First-principles data

1. Ca2TiTaO6 (I4/m): MACE-MPA-0 (machine-learned potential) (remark: without LO-TO splitting) highest zone-center phonon 722 cm⁻¹
2. zinc-blende cadmium telluride (F-43m), -1% equibiaxial strain in (110): GGA-PBEsol (remark: without LO-TO splitting) highest zone-center phonon 145 cm⁻¹; vs lab value: unstrained CdTe (F-43m): highest zone-centre phonon 141 cm⁻¹ (Raman scattering)
3. orthorhombic ZnHgH₃F (Amm2): PBE+D3(BJ) (remark: without LO-TO splitting) highest zone-center phonon 1872 cm⁻¹
4. monoclinic YScTa₂O₈ (P2): MACE-MPA-0 (machine-learned potential) (remark: without LO-TO splitting) highest zone-center phonon 791 cm⁻¹
5. cubic LiMgPdSn (F-43m): MACE-MPA-0 (machine-learned potential) (remark: without LO-TO splitting) highest zone-center phonon 321 cm⁻¹
6. B2 TiFe: PET-OMat-S (machine-learned potential) (remark: without LO-TO splitting) highest zone-center phonon 235 cm⁻¹
7. rock-salt zirconium nitride (Fm-3m): GGA-PBEsol (remark: without LO-TO splitting) highest zone-center phonon 501 cm⁻¹
8. NaAgS (I4/mmm): GGA-PBE (remark: without LO-TO splitting) highest zone-center phonon 317 cm⁻¹